[r²SCAN] rocksalt mercury telluride: density of electronic states g(E) within roughly 0.4 eV on either side of the Fermi level = 0.530 states/eV per atom
[HISS] AcBr₂I (space group Cmcm, No. 63), (010) surface plane, 12.2 Å film: calculated electronic band gap = 4.36 eV
[optPBE-vdW] YAu₅ (space group F4̄3m, No. 216): density of electronic states g(E) within roughly 0.4 eV on either side of the Fermi level = 0.496 states/eV per atom
[HSE06] Ru2CoAl3 (space group P-3m1): calculated electronic band gap = 0.00 eV
[GGA-PBEsol] CoCu₂Al₃ (space group P3m1, No. 156): bulk modulus = 129 GPa
[r²SCAN] Ta₂MoGe₂Si₄ (space group C2, No. 5), (001) surface plane, 6.6 Å film: work function φ = 4.12 eV
[PET-OMat-S (machine-learned potential)] CrTiWN3 (space group P3m1), Ni substituting for Cr, 1 in 4: substitutional energy = 1.73 eV
[HSE06] Ca₂CrN₃ (space group P1̄, No. 2), (100) surface plane, 9.4 Å film: calculated electronic band gap = 1.87 eV
[r²SCAN] VMoTaO₆ (space group P4̄2₁m, No. 113), (100) surface plane, 4.8 Å film: mean distance to the closest neighbouring atom = 1.847 Å, z_max − z_min of the slab's atomic positions = 4.912 Å, shortest interatomic distance = 1.781 Å
[optB88-vdW] rocksalt titanium carbide (space group Fm3̄m, No. 225): density of electronic states g(E) within roughly 0.4 eV on either side of the Fermi level = 0.149 states/eV per atom
[r2SCAN+D3(BJ)-ATM] TaV₂MoO₆ (space group P1, No. 1), F_O (site 2 of 2), 1 in 18 (remark: doubtful: it includes the strain energy of another functional's geometry): substitutional energy = 1.45 eV
[r2SCAN+SOC] Sc2SiSe (space group Cmcm), (010) surface, 10.4 Å film: surface energy γ = 0.31 J/m2
[HSE06] La₂Al₄SnSi₃ (space group Amm2, No. 38): bulk modulus = 74 GPa
[SCAN+rVV10] Ge₅Si₉C₂ (space group Cm, No. 8), Pb_Si (site 6 of 9), 1 in 27 (remark: doubtful: it includes the strain energy of another functional's geometry): substitutional energy = 1.60 eV
[BLYP] Rb5RhSeO2 (space group P4/mmm), neutral Se vacancy, 36-atom cell, from the pure elements (remark: doubtful: it includes the strain energy of another functional's geometry): formation energy = 5.48 eV
[r²SCAN] anti-K2NiF4-type K₄OBr₂, (100) surface plane, 5.1 Å film: surface energy γ = 0.20 J/m2
[rev-vdW-DF2] Sb₃AsTe₃ (space group Pm, No. 6): formation energy from the elements = -0.06 eV/atom
[r²SCAN] ZnAl₂Se₄ (zinc aluminum selenide) (space group P4̄2m, No. 111), neutral V_Al, 56-atom cell: total spin magnetic moment of the cell = 1 μ_B, maximum atom-resolved spin moment = 0.288 μ_B
[r²SCAN] PtNiCu₂Al₆ (space group P3m1, No. 156), neutral V_Cu (next to 8 Al and 3 Pt), 30-atom cell: density of electronic states g(E) within roughly 0.4 eV on either side of the Fermi level = 0.197 states/eV per atom
[rev-vdW-DF2] Rb4PtAs2 (space group R-3m), Sn substituting for As, 1 in 8: density of electronic states g(E) within roughly 0.4 eV on either side of the Fermi level = 0.649 states/eV per atom
[r²SCAN] rock-salt HfN (space group Fm-3m), Lu substituting for Hf, 1 in 27: density of electronic states g(E) within roughly 0.4 eV on either side of the Fermi level = 0.269 states/eV per atom
[SevenNet-l3i5 (machine-learned potential)] Ti₃Ta₃C₄Si₂ (space group P3̄m1, No. 164), neutral V_Ta (6-fold site), 48-atom cell, from the pure elements: formation energy = 4.75 eV
[GGA-PBEsol] LaVO₃ (lanthanum vanadite), (100) film, about 8 Å thick (remark: not the ground state): lattice parameter a = 5.489 Å, lattice constant b = 7.771 Å, mean distance to the closest neighbouring atom = 2.024 Å, z_max − z_min of the atomic positions = 7.358 Å
[r²SCAN] 1T-tantalum disulfide, O_S, 25% O: density of electronic states g(E) within roughly 0.4 eV on either side of the Fermi level = 0.558 states/eV per atom
[HSE06] CaCo₂As₂ (space group P4/nmm, No. 129): density of electronic states g(E) within roughly 0.2 eV on either side of the Fermi level = 0.300 states/eV per atom, DOS spin polarization near EF = 1.14 %, maximum atom-resolved spin moment = 1.989 μ_B; vs expt.: CaCo2As2 (I4/mmm): ordered moment = 0.37 μB (for Co, 10 K, saturation magnetisation)
[HSE06] SrPtIn₄ (space group P2₁/m, No. 11), neutral V_Pt, 24-atom cell, from the pure elements (remark: doubtful: it includes the strain energy of another functional's geometry): formation energy = 2.34 eV
[HSE06] Sr₂FeO₃Cl (space group P4/nmm, No. 129), N_O (next to 1 Fe), 16.7% N: total spin magnetic moment of the cell = 9 μ_B, maximum atom-resolved spin moment = 4.159 μ_B
[GGA-PBEsol] rocksalt indium nitride, Pd_In, 25% Pd: density of electronic states g(E) within roughly 0.4 eV on either side of the Fermi level = 0.308 states/eV per atom
[r2SCAN+D3(BJ)] Ga₄NP₃ (space group P3m1, No. 156), neutral P_Ga (site 2 of 4), 32-atom cell, from the pure elements (remark: doubtful: it includes the strain energy of another functional's geometry): formation energy = 1.76 eV
[HSE06] Sr₂Bi₂O₂S₃ (space group C2/m, No. 12), (010) surface plane, 4.0 Å film: calculated electronic band gap = 3.66 eV
[r²SCAN] Y6In2CO (space group Fm-3m), neutral In interstitial, 30-atom cell: maximum change in position of a host atom = 1.217 Å
[GGA-PBEsol] Sr₂Ag₆Sn, (10-10) film, about 10 Å thick (on the ordered crystal's own axes), with Li for the outermost Ag: mean distance to the closest neighbouring atom = 2.774 Å, z_max − z_min of the atomic positions = 8.456 Å, nearest-neighbor distance between a substituted site and the rest of the film = 2.548 Å